DFT-PBEsol gives Y2Pd5PtSi (space group Cm) a volume per atom of 17.1 A^3/atom.

DFT-r2SCAN predicts that Ag5Nb2Pd3Pt2 (space group Cm) has a volume per atom of 16.2 A^3/atom.

DFT-r2SCAN gives MoTa5 (space group P4/mmm) a volume per atom of 17.6 A^3/atom.

DFT-PBEsol predicts that CsRu2P2 (space group I4/mmm) has a volume per atom of 22.1 A^3/atom.

PET-MAD-S 1.6 (machine-learned potential) gives PdS6Zr2 (space group P-1) (remark: doubtful: it relaxed to a cell whose proportions differ from the given one's by over 8%) a volume per atom of 22.4 A^3/atom.

rev-vdW-DF2 predicts that Ga4SSe3 (space group Cm) has a volume per atom of 24.1 A^3/atom.

EAM (force field) predicts that CoNi3Pt4 (space group P1) has a volume per atom of 12.7 A^3/atom.

DFT-r2SCAN predicts that Po2Rb3Se2Ta (space group Fmm2) has a volume per atom of 42.0 A^3/atom.

DFT-PBEsol predicts that HgPb4Se4Te (space group I4mm) has a volume per atom of 28.4 A^3/atom.

DFT-r2SCAN gives GeMn3 (space group P6_3/mmc) (remark: doubtful) a volume per atom of 14.1 A^3/atom.

DFT-r2SCAN predicts that AgAl (space group P4/mmm) has a volume per atom of 16.6 A^3/atom. As measured, AgAl (R-3m) has a volume of 17.18 Å³/atom (diffraction).

r²SCAN+rVV10 gives CoMo2Nb3 (space group P4/mmm) a volume per atom of 15.8 A^3/atom.

DFT-PBEsol gives CoFe2Ni (space group Pmmm) a volume per atom of 10.8 A^3/atom.

TM predicts that Al4MoNb3 (space group I4mm) has a volume per atom of 16.5 A^3/atom.

DFT-HSE06 gives Ba3Bi2S8 (space group P-3m1) a volume per atom of 30.0 A^3/atom.

DFT-r2SCAN gives Ag3BGa2O12Zn6 (space group I222) a volume per atom of 11.9 A^3/atom.

DFT-PBEsol predicts that NaAgF2 (space group R-3m) has a volume per atom of 15.1 A^3/atom.

r²SCAN+SOC predicts that LaScIn (space group P4/nmm) has a volume per atom of 30.1 A^3/atom.

DFT-PBEsol predicts that BCHf (space group P-6m2) has a volume per atom of 9.2 A^3/atom.

EAM (force field) predicts that AgTa8 (space group I4/mmm) has a volume per atom of 18.1 A^3/atom.

DFT-PBEsol gives HgTe3Zn2 (space group I-4m2) a volume per atom of 29.9 A^3/atom.

DFT-r2SCAN gives BaSbP2 (space group C2/m) a volume per atom of 28.0 A^3/atom.

r²SCAN+rVV10 predicts that CoRhSn2Sr (space group P4/nmm) has a volume per atom of 20.8 A^3/atom.

MEAM (force field) gives elemental manganese (Mn) (space group R-3m) a volume per atom of 12.5 A^3/atom. In the lab, Mn (I-43m) shows a volume of 12.21 Å³/atom (298 K, diffraction).

PET-OMat-S (machine-learned potential) gives Au4In3Sb (space group Cm) a volume per atom of 22.6 A^3/atom.

DFT-PBEsol gives Ba4Si3GeN8 (space group P-4) a volume per atom of 14.6 A^3/atom.

r²SCAN+SOC gives Ta4GaSe4S4 (space group F-43m) a volume per atom of 21.1 A^3/atom.

DFT-r2SCAN predicts that BeCuGaSe4Zn (space group I-4) has a volume per atom of 20.8 A^3/atom.

rev-vdW-DF2 predicts that TeO2 (space group Pmc21) has a volume per atom of 15.0 A^3/atom. In the lab, TeO2 (P41212) shows a volume of 14.66 Å³/atom (diffraction).

DFT-PBEsol gives MnNi3Se4 (space group P-43m) a volume per atom of 18.3 A^3/atom.

PET-OMat-S (machine-learned potential) predicts that SSeSi4Te2Zr4 (space group I4mm) has a volume per atom of 20.4 A^3/atom.

DFT-PBEsol gives AlCa2Cu3 (space group P6_3/mmc) a volume per atom of 17.6 A^3/atom.